Computed values

Formula & Space group & Method & Remark & Average volume per atom [Å³ per atom] & measured \\
\hline
Sr$_{2}$FeAuO$_{6}$ & R-3 & r²SCAN & not the ground state & 12.3 & - \\
HfZrV$_{2}$C$_{3}$N & P2/m & HSE06 & - & 10.4 & - \\
MgPtIn & F-43m & r²SCAN & - & 21.0 & - \\
ScZr$_{2}$N$_{3}$ & P-3m1 & SevenNet-0 (machine-learned potential) & - & 12.0 & - \\
Cu2ZnGeS2Se2 & P1 & PET-OMAD-S (machine-learned potential) & - & 19.7 & - \\
TiCrP & P-62m & rMS-RPBEl & - & 12.7 & volume = 12.96 Å³/atom (diffraction) \\
Ba2Pd6CuP & R-3m & r²SCAN & - & 20.6 & - \\
Sr$_{3}$LaPd$_{4}$As$_{4}$ & C2/m & SevenNet-0 (machine-learned potential) & - & 23.7 & - \\
NiCo & P2/m & PET-OMat-S (machine-learned potential) & - & 10.8 & - \\
NiPtBi3 & P21/m & SG4 & - & 22.6 & - \\
Sc$_{2}$Pt$_{2}$In & P4/mbm & r²SCAN & - & 19.0 & - \\
Sc$_{4}$Pd$_{2}$CuIn & R-3m & r²SCAN & - & 18.7 & - \\